Computed values

GaSb (No. 187) was studied in MACE-MPA-0 (machine-learned potential), where its E_f equals 0.14 eV atom⁻¹. In experiments on GaSb (zincblende, F-43m), the formation enthalpy is -44 kJ/mol (298 K).
Co3Ni3Sn4S4 (Cm) (-0.8% biaxial strain in the (001) plane) was studied in PBEsol, where its distance from nickel to the furthest atom in its first coordination sphere equals 2.171 Å and its out-of-plane strain normal to (001) equals 0.779 %.
Hg2Zn5S6Se (R3m) (-2.25% biaxial strain in the (0001) plane, other dimensions held) was studied in PBE, where its strain energy equals 10.55 meV/atom and its avg. in-plane stress (+ = tension) equals -3.360 GPa.
Si (Pm-3m) (at 10 GPa) was studied in PBE, where its calculated VBM–CBM gap equals 0.00 eV. Experiment gives Si (adamantine, Fd-3m) at ambient pressure a band gap of 1.12 eV (300 K).
VWN2 (No. 38) (+1.5% [001] uniaxial strain) was studied in PBEsol, where its distance from nitrogen to the furthest atom in its first coordination sphere equals 2.155 Å and its mean transverse normal strain equals -0.282 %.
Within PBE, CoNi3Si4 (No. 6) (+4.5% biaxial strain parallel to (010)) is found to have a unit-cell parameter a of 5.460 Å, a cell parameter along the b axis of 3.001 Å, a c-axis lattice parameter of 5.985 Å, a crystal density of 5.881 g/cm3, a nearest-neighbor distance averaged over all atoms of 2.312 Å and a minimum first-shell distance around Ni of 2.307 Å.
Within PBEsol, α-Cs3Sb2Cl9 (P321) (at 2 GPa) is found to have a directional harmonic mean hole mass ⟨1/m_h*⟩⁻¹ of 1.081 m_e.
Within vdW-DF-C09, 1T-NbTe2 (No. 164) (+1.5% biaxial strain parallel to (0001)) is found to have a volume of 26.8 Å^3/atom. In experiments on unstrained NbTe2 (C2/m), the volume is 26.20 Å³/atom (diffraction).
Within r2SCAN, H4MnO2BrCl (No. 8) (ε = +1.5% along [010], all other strain components zero) (remark: doubtful) is found to have a m_e* of 2.41 m_e.
Within PBEsol, MoN (No. 194) is found to have a volume of 9.8 Å^3/atom. In experiments on MoN (P63mc), the volume is 10.01 Å³/atom (diffraction).
Within PBEsol, TiMo2SiC4 (No. 156) (ordered P3m1 structure with 10% unlike-atom pairs) is found to have a volume of 12.1 Å^3/atom.
LiVNBr (No. 187) was studied in PBEsol, where its DOS near E_F (about ±0.2 eV) equals 0.457 states/eV per atom, its spin polarization around the Fermi energy equals -9.54 % and its largest single-site spin moment (m_max) equals 0.745 μ_B.
Within PBE, KLiPbN2 (No. 115) is found to have a volume of 19.3 Å^3/atom.
Within PBE, LuTaO4 (No. 13) (-0.75% [100] uniaxial strain) (remark: doubtful) is found to have a directional harmonic mean hole mass ⟨1/m_h*⟩⁻¹ of 2.157 m_e.
Within r2SCAN, Ni3Sn2Bi2 (No. 12) (-2% biaxial strain parallel to (010)) is found to have a strain energy of 6.764 meV/atom and an avg. in-plane stress (+ = tension) of -3.018 GPa.
Within PBEsol, Sr2RuSnO6 (No. 12) (-1% [100] uniaxial strain) is found to have a calculated VBM–CBM gap of 0.00 eV.
TaRhCo2 (P4/mmm) was studied in PET-OMat-S (machine-learned potential), where its arithmetic mean of the Voigt and Reuss shear moduli equals 134.3 GPa, its modulus of elasticity (Hill average) equals 339.4 GPa, its elastic constant C11 equals 366.4 GPa, its elastic constant C12 equals 196.5 GPa, its elastic constant C13 equals 171.6 GPa and its elastic constant C33 equals 344.5 GPa.
HgCdSeTe (No. 160) was studied in LDA, where its volume equals 30.1 Å^3/atom.
Within r2SCAN, InAlSb2 (No. 156) (+0.75% [11-20] uniaxial strain) is found to have a calculated minimum vertical band gap of 0.796 eV.
CdZn4S4Te (No. 160) (-1% biaxial strain parallel to (0001)) was studied in Stillinger-Weber (force field), where its volume equals 22.4 Å^3/atom.
Within PBE, Ba2ZrSnO6 (No. 123) (using the Pb2ZrSnO6 cell parameters) (remark: doubtful) is found to have a directional harmonic mean hole mass ⟨1/m_h*⟩⁻¹ of 1.291 m_e.
YAlO3 (No. 167) was studied in PBE, where its crystal density equals 5.254 g/cm3, its nearest-neighbor distance averaged over all atoms equals 1.975 Å, its unit-cell parameter a equals 5.305 Å, its c-axis lattice parameter equals 12.75 Å and its average Y-site bond length (3 nearest neighbors) equals 2.246 Å. In the lab, YAlO3 (orthorhombic perovskite, Pnma) shows a density of 5.35 g/cm³.
Within r2SCAN, a sheet of PtSe2 (+4.8% biaxial strain in its plane) is found to have a VBM depth below vacuum of 5.90 eV.
Within MACE-MPA-0 (machine-learned potential), Ba2PbHfO6 (No. 225) is found to have a volume of 15.6 Å^3/atom.